Calculated properties

LaLuO3 in P3m1; HSE06 hybrid DFT; calculated E_g (direct) 6.082 eV [measured: LaLuO3 (Pnma): optical gap 5.6 eV (at an unstated temperature, on a single crystal)]
monoclinic Na₂CoCrO₄ in No. 15; PBE+U; lattice parameter along the a axis 11.21 Å; unit-cell parameter b 5.941 Å; unit-cell edge length c 5.139 Å; angle between the a and c axes of the conventional cell 107.8 degrees
MgB2H8 in P42nm, -1% biaxial strain in the (100) plane; optB86b-vdW (remark: doubtful); harmonic average of the effective mass of holes over crystal directions 2.035 m_0
monoclinic CrMnB₈ in No. 12, under uniaxial strain of +2.4% in the [100] direction; MACE-MPA-0 (machine-learned potential); strain energy E_s 6.515 meV per atom; uniaxial stress σ (positive in tension) 11.57 GPa
LuInGa2O6 in P-3m1; DFT (PBE) (remark: doubtful: it includes the strain energy of another functional's geometry); formation energy from the elements -2.29 eV per atom
rock-salt yttrium monosulfide; DFT (PBE); lattice parameter along the a axis 5.528 Å; density 4.758 g/cc; mean NN distance 2.764 Å [measured: a = 5.466 Å (NaCl type), density 4.95 g/cm³]
2H-silicon carbide in No. 186; MEAM (force field) (remark: without LO-TO splitting); highest phonon wavenumber at q = 0 (without LO–TO splitting) 1250 1/cm [measured: SiC (3C (zinc blende), F-43m): highest zone-centre phonon 797.5 cm⁻¹ (292 K, FTIR reflectance)]
rhombohedral magnesium iodide in No. 166; PET-OMat-S+D3(BJ) (machine-learned potential); wavenumber of the lowest-lying optical phonon at the Brillouin zone centre (negative if imaginary) 66.64 1/cm